[vdW-DF3-opt2] orthorhombic SnTe (Pnma, no. 62): cell volume per atom = 31.9 Å³/atom; vs lab value: SnTe (Fm-3m): volume 31.55 Å³/atom (diffraction)
[r²SCAN+D4] LiZnSiO3(OH) (P21), (001) surface: surface energy σ = 0.47 J m⁻²
[r²SCAN] orthorhombic IrMnHf2 (Amm2, no. 38): ΔH_f = -0.49 eV per atom
[r²SCAN] orthorhombic Sm2GeSb (Cmcm, no. 63): crystal density = 7.33 g/cc, formation energy ΔE_cp relative to the most competing phases = 65 meV atom⁻¹, electronic DOS g(E_F) = 0.38 per eV per atom
[PBEsol] monoclinic W4Y5LaSb2O24 (P2, no. 3): ΔH_f = -2.76 eV per atom
[r²SCAN+rVV10] orthorhombic Ga13Co3Cs2 (Pmma, no. 51): cell volume per atom = 19.2 Å³/atom
[HSE06] monoclinic BeAg2GeS4 (Pc, no. 7): ΔH_f = -0.53 eV per atom
[r²SCAN] orthorhombic GaLaSrO4 (Cmcm, no. 63): bulk modulus B = 151 GPa
[r²SCAN] orthorhombic Cu3Ni2Zr (Imm2, no. 44): cell volume per atom = 12.8 Å³/atom
[r²SCAN] orthorhombic VMnCuO4 (Cmcm, no. 63): cell volume per atom = 11.4 Å³/atom; vs lab value: volume 11.67 Å³/atom (293 K, diffraction)
[PBEsol] Ti2NbN4 (Cmmm), (010) surface: surface energy σ = 0.96 J m⁻²
[r²SCAN] cubic AlZnNi2(210) surface (Fm-3m, no. 225), NSP calculation: electron work function = 4.42 eV